scandium iodide in R-3
functional: HSE06 hybrid DFT
theoretical band gap: 3.0 eV

Be3CO in R3m
functional: a learned potential, on a structure that the potential relaxed and DFT didn't
volume by a learned potential, on a structure that it relaxed and DFT didn't: 7.05 Å³ per atom
formation energy by a learned potential, on a structure that it relaxed and DFT didn't: -1.257 eV per atom
energy above rivals by a learned potential, on a structure that it relaxed and DFT didn't: 212 meV per atom

RaSn2P2 in I41/amd
functional: r2SCAN meta-GGA
energy of formation: -0.5 eV per atom

BaPt3P in P4mm
functional: r2SCAN meta-GGA
energy of formation: -0.8 eV per atom

TlVTeO5 in P1
functional: r2SCAN meta-GGA
energy of formation: -1.7 eV per atom

ErCoSi2 in I4_1/amd
functional: r2SCAN+rVV10, from the Fermi surface
mean plasma frequency: 4.53 eV

Na2SnTeO6 in P2_1/c
functional: r2SCAN meta-GGA
energy of formation: -1.6 eV per atom

Na2ZnSiTe4 in C2
functional: HSE06 hybrid DFT
theoretical band gap: 2.2 eV

hexagonal PtSn
functional: r2SCAN meta-GGA
density: 12.84 g/cm³
energy above competing phases: -103 meV/atom
cohesive energy: 5.08 eV/atom
states at Fermi level: 0.34 per eV per atom
observed: density = 13.18 g/cm³ (niggliite, nickeline group)

LiMg3In2 in P4/mmm
functional: DFT (PBEsol)
phonon-limited resistivity at 300 K along the best direction: 6.32 μΩ cm
ratio of the highest to the lowest resistivity by direction: 1.78
phonon-limited resistivity at 77 K by Ziman's formula: 1.32 μΩ cm
rise of the phonon-limited resistivity with temperature at 300 K: 0.36 % per K
Drude lifetime of the electrons at 300 K: 12.1 fs
plasma energy in PBEsol: 7.39 eV

Na2LiSbSe3 in P2_13
functional: HSE06 hybrid DFT
theoretical least direct gap: 2.73 eV

ScNi2Zn in Fm-3m
functional: DFT (PBEsol)
phonon-limited resistivity at 300 K along the best direction: 14.94 μΩ cm
ratio of the highest to the lowest resistivity by direction: 1.00
phonon-limited resistivity at 77 K by Ziman's formula: 2.88 μΩ cm
rise of the phonon-limited resistivity with temperature at 300 K: 0.35 % per K
Drude lifetime of the electrons at 300 K: 8.5 fs
plasma energy in PBEsol: 6.19 eV

YbY2Th2 in R-3m
functional: r2SCAN meta-GGA
largest atomic moment: 0.19 μB
magnetisation: 0.05 T
size of the spin polarisation at Fermi level: 10 %
lead of parallel spins over the best other order: 16 meV per magnetic atom

LaAcO3 in P3m1
functional: HSE06 hybrid DFT
energy of formation: -3.5 eV per atom

InPb in R-3m
functional: r2SCAN meta-GGA
resistivity at 300 K: 24 μΩ cm

MoO3·H2O in Cmc21
functional: r2SCAN+D4
volume: 11 Å³ per atom

SrPbSeS in R3m
functional: at 0 K, r2SCAN+rVV10
largest clamped Pockels coefficient r: 1.08 pm/V
clamped n³r in the best direction: 20.6 pm/V
largest clamped n³r over the permittivity along the field: 1.01 pm/V

Y2Pt2Pb in P4/mbm
functional: r2SCAN meta-GGA
energy of formation: -1.1 eV per atom

titanium oxyfluoride in C2
functional: r2SCAN meta-GGA
density: 3.24 g/cm³
energy above competing phases: 16 meV/atom
cohesive energy: 5.87 eV/atom
observed: TiOF2 (cubic, Pm-3m): density = 3.09 g/cm³ (X-ray diffraction)

NaTlBr4 in I-42m
functional: r2SCAN meta-GGA
electronic permittivity: 3.42

Ca2AcCu3O6 in C2/m
functional: r2SCAN+rVV10
volume: 13 Å³ per atom

ZrN in P4/nmm
functional: r2SCAN meta-GGA
net moment: 0.0 μB per atom

SnF3 in R-3
functional: r2SCAN with independent particles and HSE06's gap
electronic permittivity by independent particles: 2.60
Abbe number: 24.1
spread of the onset of absorption between polarisations: 0.14 eV
limiting solar efficiency of a film 500 nm thick: 0.0 %
absorption coefficient at 589 nm: 0.00 per μm

CdCl in C2/m
functional: derived from perturbation theory for the dielectric response (r2SCAN)
birefringence within the layers: 0.273

Tl2PbMo2O8 in R-3m
functional: r2SCAN meta-GGA
hole mass in the heaviest direction: 3.86 mₑ
holes' distance to the next band at their edge: 0.88 eV
electrons' least distance to the next band, among the states near their edge: 0.00 eV
holes' least distance to the next band, among the states near their edge: 0.16 eV

BaPb2AuO6 in Cmmm, wavelength: 633, thickness: 200
functional: DFT (PBEsol)
least plasma energy over polarisations: 1.03 eV
width of the clear window above the lowest plasmon: 0.33 eV
reflectance at 633 nm: 24 %
plasmonic quality −ε1/ε2 at 633 nm: 0.00
lightness L*: 56
redness a*: 1

Mg2WRe2O12 in C2/c
functional: r2SCAN meta-GGA
electronic permittivity: 2.51
lowest optical vibration at Γ: 39 cm⁻¹
highest vibration at Γ, with the longitudinal shift: 1041 cm⁻¹

LaGaN2 in I-42d
functional: HSE06 hybrid DFT
theoretical band gap: 3.0 eV

CaFeO2 in P-4m2
functional: r2SCAN+rVV10
volume: 12 Å³ per atom
observed: CaFeO2 (P4/mmm): volume = 12.69 Å³/atom (diffraction)

zirconium diiodide in Pmn2_1
functional: vdW-DF3-opt2
volume: 31 Å³ per atom
observed: volume = 31.73 Å³/atom (diffraction)

zinc bromide in P3_121, temperature: 300
functional: r2SCAN meta-GGA
share of the heat-carrying phonons' scattering that is by four-phonon collisions at 300 K by the Boltzmann equation in r2SCAN: 46 %
free path beyond which half of the heat is carried at 300 K by the Boltzmann equation in r2SCAN: 2.3 nm

NaBi3O4I2 in Amm2
functional: HSE06 hybrid DFT
net moment: 0.0 μB per atom